DFT results

According to EAM (force field), TiTaAl2 (P2/m) (remark: without LO-TO splitting) has a highest phonon wavenumber at q = 0 (without LO–TO splitting) of 282 cm-1.
At the HISS level, ordered K2NaP0.5As0.5 (P-6m2) (with the lattice vectors of K4Na2PSb) (remark: without LO-TO splitting) shows a highest phonon wavenumber at q = 0 (without LO–TO splitting) of 165 cm-1.
According to BEEF-vdW, cubic inverse perovskite Sr3GeO (with the lattice vectors of Sr3SnO) (remark: without LO-TO splitting) has a highest phonon wavenumber at q = 0 (without LO–TO splitting) of 239 cm-1.
At the DFT-LDA level, Ta4CoSi (I422) (remark: without LO-TO splitting) shows a highest phonon wavenumber at q = 0 (without LO–TO splitting) of 434 cm-1.
According to HSE06+D3(BJ), arsenic triselenide (C2/m) (uniaxial strain ∥ [100]: -1.5%) (remark: without LO-TO splitting) has a highest phonon wavenumber at q = 0 (without LO–TO splitting) of 262 cm-1.
At the r2SCAN meta-GGA level, ZnAl2SiP4 (I-42m) (remark: without LO-TO splitting) shows a highest phonon wavenumber at q = 0 (without LO–TO splitting) of 477 cm-1.
At the WC level, Ba2Ca2As2O (I4/mmm) (remark: without LO-TO splitting) shows a highest phonon wavenumber at q = 0 (without LO–TO splitting) of 340 cm-1.
According to DFT (PBEsol), Ti7Mo (P4/mmm) (remark: without LO-TO splitting) has a highest phonon wavenumber at q = 0 (without LO–TO splitting) of 249 cm-1.
According to rVV10, ordered YClI1.5Br0.5 (P1) (remark: without LO-TO splitting) has a highest phonon wavenumber at q = 0 (without LO–TO splitting) of 249 cm-1.
At the MACE-MPA-0 (machine-learned potential) level, ordered W0.5Mo0.5Co (Cmmm) (remark: without LO-TO splitting) shows a highest phonon wavenumber at q = 0 (without LO–TO splitting) of 229 cm-1.
According to DFT (PBEsol), Y2ZrScP2 (Immm) (+0.8% isotropic strain within the (001) plane) (remark: without LO-TO splitting) has a highest phonon wavenumber at q = 0 (without LO–TO splitting) of 272 cm-1.
According to r2SCAN meta-GGA, monoclinic nickel diphosphide (remark: without LO-TO splitting) has a highest phonon wavenumber at q = 0 (without LO–TO splitting) of 470 cm-1.
At the HISS level, WMoNiAl (F-43m) (remark: without LO-TO splitting) shows a highest phonon wavenumber at q = 0 (without LO–TO splitting) of 323 cm-1.
At the BLYP level, Sc3PtIn2 (P4/mmm) (remark: without LO-TO splitting) shows a highest phonon wavenumber at q = 0 (without LO–TO splitting) of 229 cm-1.
According to DFT (PBEsol), MnZrO3 (R-3) (remark: without LO-TO splitting) has a highest phonon wavenumber at q = 0 (without LO–TO splitting) of 610 cm-1.
According to r2SCAN meta-GGA, Hf2ZnN (Cmcm) (remark: without LO-TO splitting) has a highest phonon wavenumber at q = 0 (without LO–TO splitting) of 563 cm-1.
At the PET-MAD-S 1.6 (machine-learned potential) level, Fr2CsBiH2F4 (I4/mmm) (remark: without LO-TO splitting) shows a highest phonon wavenumber at q = 0 (without LO–TO splitting) of 1304 cm-1.
At the BEEF-vdW level, 1T-tantalum diselenide (P-3m1) (uniaxial strain ∥ [11-20]: -0.8%) (remark: without LO-TO splitting) shows a highest phonon wavenumber at q = 0 (without LO–TO splitting) of 259 cm-1.
According to DFT (PBEsol), ordered MgS0.25Te0.75 (Cm) (remark: without LO-TO splitting) has a highest phonon wavenumber at q = 0 (without LO–TO splitting) of 326 cm-1.
At the SevenNet-0 (machine-learned potential) level, ordered Cs0.5Rb0.5AuO2 (Amm2) (P = 2 GPa) (remark: without LO-TO splitting) shows a highest phonon wavenumber at q = 0 (without LO–TO splitting) of 553 cm-1.
According to r2SCAN meta-GGA, InAl2NAs2 (Imm2) (remark: without LO-TO splitting) has a highest phonon wavenumber at q = 0 (without LO–TO splitting) of 721 cm-1.
At the r2SCAN meta-GGA level, CuAl5 (C2/m) (remark: without LO-TO splitting) shows a highest phonon wavenumber at q = 0 (without LO–TO splitting) of 369 cm-1.
At the r2SCAN+D3(BJ) level, rhombohedral antimony telluride (R-3m) (remark: without LO-TO splitting) shows a highest phonon wavenumber at q = 0 (without LO–TO splitting) of 174 cm-1. In experiments on it, the highest zone-centre phonon is 165 cm⁻¹ (rhombohedral, Raman spectroscopy).
At the rev-vdW-DF2 level, Pb4SnS4Se (R-3m) (remark: without LO-TO splitting) shows a highest phonon wavenumber at q = 0 (without LO–TO splitting) of 221 cm-1.